La₂ScAlO₆ (#12)
functional: DFT (r2SCAN)
mean atomic volume: 12.1 A^3/atom

WMo₃Se₆Te₂ (#156)
functional: rev-vdW-DF2
mean atomic volume: 21.7 A^3/atom

CoCu₃ (#47)
functional: PET-OMat-S (machine-learned potential)
mean atomic volume: 11.6 A^3/atom

NbOCl₃ (#136), at 4.5 GPa
functional: PET-OMAD-S+D3(BJ) (machine-learned potential)
mean atomic volume: 18.6 A^3/atom
experiment: NbOCl3 (P42/mnm) at ambient pressure: volume = 23.40 Å³/atom (diffraction)

MgZn6O7 (Imm2)
functional: PBE+D3(BJ)
mean atomic volume: 12.1 A^3/atom

ordered TlCl₀.₅I₀.₅ (#38)
functional: MACE-MPA-0 (machine-learned potential)
mean atomic volume: 39.1 A^3/atom

ordered Sn₀.₇₅Si₀.₂₅Se₂ (#12)
functional: DFT (PBEsol)
mean atomic volume: 24.4 A^3/atom

OsRh₃B₈ (#38)
functional: SevenNet-l3i5 (machine-learned potential)
mean atomic volume: 9.3 A^3/atom

WMoGeSi₃ (#99), +2% biaxial strain in the (001) plane
functional: DFT (LDA)
mean atomic volume: 14.0 A^3/atom

spinel Sn₃N₄, at 6 GPa
functional: DFT (PBE)
mean atomic volume: 13.2 A^3/atom

ordered PtGe₀.₅Si₀.₅ (#11)
functional: MACE-MPA-0 (machine-learned potential)
mean atomic volume: 15.9 A^3/atom

Hf₂ZrTiO₈ (#25), at 3 GPa
functional: DFT (PBEsol)
mean atomic volume: 10.5 A^3/atom